According to BLYP, La2PtAgZn4 in Amm2 has a volume of 22.1 Å³ per atom.
According to DFT (r2SCAN), Mg2Sc2MoWO8 in C2/m (at 5 GPa) (remark: not the ground state) has a volume of 11.3 Å³ per atom.
At the DFT (PBEsol) level, MnZrF6 in R-3 shows a volume of 17.2 Å³ per atom.
According to MACE-MPA-0 (machine-learned potential), BaSrHf3S8 in Cm has a volume of 26.6 Å³ per atom.
Experiment gives unstrained CdSe (P63mc) a volume of 28.05 Å³/atom (diffraction). According to WC, cubic CdSe in F-43m (-3% biaxial strain in the (111) plane) has a volume of 27.5 Å³ per atom.
According to WC, HfMoP in P-62m has a volume of 15.4 Å³ per atom.
According to Stillinger-Weber (force field), Cd3HgTe4 in R3m has a volume of 33.9 Å³ per atom.
According to DFT-LDA, Rb2TlI3 in Immm has a volume of 43.2 Å³ per atom.
At the DFT (r2SCAN) level, Al2BAs3 in P3m1 (+1% biaxial strain in the (0001) plane) shows a volume of 20.2 Å³ per atom.
According to r²SCAN+D4, LiLa2AuO2Te2 in P-4m2 has a volume of 21.5 Å³ per atom.
According to DFT (r2SCAN), Cu2MgGeSSe3 in Cm (at 2 GPa) has a volume of 21.1 Å³ per atom.
Experimentally, unstrained GeO2 (P42/mnm) has a volume of 9.26 Å³/atom (diffraction). At the rigid-ion Morse (force field) level, rutile GeO2 in P4_2/mnm (-2% uniaxial strain along [110]) shows a volume of 9.3 Å³ per atom.
At the DFT (PBEsol) level, MgCd2Te3 in P3m1 shows a volume of 33.9 Å³ per atom.
When Sb2Se2Te (R3m) is measured, the volume is 28.79 Å³/atom (diffraction). According to r²SCAN+rVV10, Sb2Se2Te in R-3m has a volume of 28.9 Å³ per atom.
According to SevenNet-0+D3(BJ) (machine-learned potential), Bi4Te4SeS in P2/m has a volume of 31.1 Å³ per atom.
At the r²SCAN+D3(BJ) level, Na3H2At in I4/mmm shows a volume of 20.3 Å³ per atom.